Within PBEsol, Al8Cd2NiPt (P2/m, No. 10) is found to have a mean atomic volume of 18.0 Å^3/atom.
Within PBE, Al4Mn2NiZn (Pmmm, No. 47) (-3% biaxial strain in the (001) plane) is found to have a maximum first-shell bond length around manganese of 2.724 Å and a relative change in the (001) interplanar spacing of 5.112 %.
Within PET-OMAD-S (machine-learned potential), a sheet of GeSb2Te4 (+0.75% biaxial strain in its plane) is found to have an E_strained − E_unstrained of 0.608 meV per atom and an avg. in-plane σ2D (tension > 0) of 0.586 N/m.
TiCoGe (P-62m) (+1.2% biaxial strain in the (11-20) plane) was studied in PET-OMat-S (machine-learned potential), where its mean atomic volume equals 13.9 Å^3/atom.
Co2Cu (C2/m, No. 12) was studied in PBEsol, where its net spin moment equals 1.04 μB per atom.
AlGa3O6 (Cm, No. 8) was studied in r2SCAN, where its computed band gap equals 3.09 eV. Experiment gives Al0.5Ga1.5O3 (alloy, monoclinic beta, C2/m) a band gap of 5.15 eV (film, XPS energy loss onset).
Within TPSS, SrCaHf2O6 (P4/mmm) is found to have a computed minimum direct band gap of 3.883 eV.
Within MACE-MPA-0+D3(BJ) (machine-learned potential), Cd2SSe (P3m1, No. 156) (+1.5% biaxial strain in the (11-20) plane) is found to have an E_strained − E_unstrained of 2.492 meV per atom and an average in-plane stress (tensile positive) of 1.006 GPa.
Within r2SCAN, Ge2IrNi3Si2 (Pm, No. 6) (at 3 GPa) is found to have a density of states within about 0.2 eV of the Fermi energy of 0.267 states/eV per atom.
Ti6C5N (P-3m1) was studied in vdW-DF-cx (remark: doubtful: it includes the strain energy of another functional's geometry), where its enthalpy of formation equals -1.23 eV per atom.
Within r2SCAN+SOC, Pt3NiGeSi3 (Pm) (at 7.5 GPa) is found to have a computed band gap of 0.00 eV.
Within PET-OMAD-S (machine-learned potential), Te (Pm-3m, No. 221) is found to have a mean atomic volume of 31.1 Å^3/atom. In experiments on Te (P3121), the volume is 33.94 Å³/atom (diffraction).
AsGaInP (R3m, No. 160) (-0.5% biaxial strain in the (0001) plane) was studied in PBEsol, where its relative change in the (0001) interplanar spacing equals 0.273 %.
4H-Cu (P6_3/mmc, No. 194) was studied in LDA, where its Fermi-surface average of vF equals 9.969 10⁵ m/s.
Within PBEsol, Tl2SnPbI6 (P4/mmm) is found to have a conduction-band effective mass of 0.09 m_e.
Within PBEsol, InGaP2 (P3m1) (+0.8% biaxial strain in the (0001) plane) is found to have a mean atomic volume of 23.0 Å^3/atom.
Within PBE, AlBi2FeO6 (Amm2, No. 38) (remark: doubtful) is found to have a harmonic mean of the directional hole effective masses of 4.681 m_e.
Within PBE, HfZr3O8 (I-42m) is found to have a mean atomic volume of 11.4 Å^3/atom.
Within PBEsol+SOC, MgAg (R-3m) (-4.5% biaxial strain in the (0001) plane) (remark: doubtful) is found to have a Fermi-surface average of vF of 10.62 10⁵ m/s.
BiTaO4 (Cmc21) was studied in PBE, where its maximum first-shell bond length around oxygen equals 2.401 Å.
Within LAK, GaIn3Se2Te2 (C2, No. 5) (-1.6% uniaxial strain along [001]) is found to have a computed minimum direct band gap of 1.351 eV.
GaInMgO4 (R3m, No. 160) (+0.5% uniaxial strain along [0001]) was studied in PBEsol, where its avg. transverse strain εT equals -0.148 %.
CoCuP2Y (I-4m2, No. 119) (-4.5% uniaxial strain along [001], other dimensions held) was studied in rSCAN, where its density of states within about 0.2 eV of the Fermi energy equals 0.319 states/eV per atom.
Within rev-vdW-DF2, C2GeSi (P-6m2, No. 187) (at 6 GPa) is found to have a ΔV/V0 of -12.69 %.